At the SevenNet-0+D3(BJ) (machine-learned potential) level, YScInN3 in #156 shows a heat of formation of -1.27 eV per atom. At the LDA level, Mg2CdZn3O6 in Cm shows an electron band mass of 0.20 mₑ. At the MACE-MPA-0 (machine-learned potential) level, Ca2ScTaO6 in #87 (remark: without LO-TO splitting) shows a highest phonon wavenumber at q = 0 (without LO–TO splitting) of 821 cm^-1. At the PBEsol level, TiSn2GeO8 in #2 shows a heat of formation of -2.09 eV per atom. At the r2SCAN+D3(BJ) level, AlB3As4 in #12 shows a ρ_calc of 4.762 g/cm3, an average nearest-neighbor distance of 2.081 Å, a cell parameter a of 24.29 Å, a cell length b of 3.483 Å, a unit cell dimension c of 6.117 Å and a conventional unit cell angle β of 104.6 °. According to r2SCAN, Ca3ReH7 in #194 has a theoretical lowest direct band-gap energy E_dir of 1.616 eV. At the PBEsol level, MoGeSi in #107 ((110) in-plane biaxial strain of +1.2%) shows an atomic volume of 14.3 Å3/atom. According to PW91, GaAgO2 in P63/mmc (on the lattice of ScAgO2) has a theoretical bandgap energy of 0.21 eV. In experiments on unstrained GaAgO2 (3-layer polytype, R-3m), the band gap is 2.5 eV (powder, diffuse reflectance). At the HSE06 level, Ba3ZrSn2O9 in #164 shows a theoretical bandgap energy of 4.58 eV. At the GFN1-xTB (tight binding) level, TiS2 in #225 (at 4 gigapascals) shows an atomic volume of 16.4 Å3/atom. Measurements on TiS2 (C2/m) at ambient pressure find a volume of 39.12 Å³/atom (diffraction). At the PBEsol level, Mg14SnSb in Amm2 (-0.8% biaxial strain in the (001) plane) (remark: doubtful) shows an energy relative to the unstrained structure of 0.879 meV atom⁻¹. At the HSE06+D3(BJ) level, perovskite SrTaNO2 (+4.5% biaxial (100) strain at constant perpendicular cell length) shows a theoretical bandgap energy of 1.85 eV. Measurements on unstrained SrTaNO2 (I4/mcm) find a band gap of 2.1 eV. At the PBE level, ordered TiTa0.5Nb1.5N3 in #8 ((100) in-plane biaxial strain of -1.2%) shows a maximum first-shell bond length around tantalum of 2.191 Å and a strain component in the direction normal to (100) of 0.467 %. According to rVV10, ordered W0.5Mo0.5S3 in #38 (remark: without LO-TO splitting) has a highest phonon wavenumber at q = 0 (without LO–TO splitting) of 517 cm^-1. According to GFN1-xTB (tight binding), ordered InP0.75As0.25 in #8 ((010) in-plane biaxial strain of +1%) has an energy relative to the unstrained structure of 1.657 meV atom⁻¹ and an average in-plane stress (tensile positive) of 1.007 GPa. According to optB88-vdW, hexagonal close-packed Sn has a minimum optical phonon frequency ω_min at the Γ point (imaginary modes negative) of 29.86 cm^-1.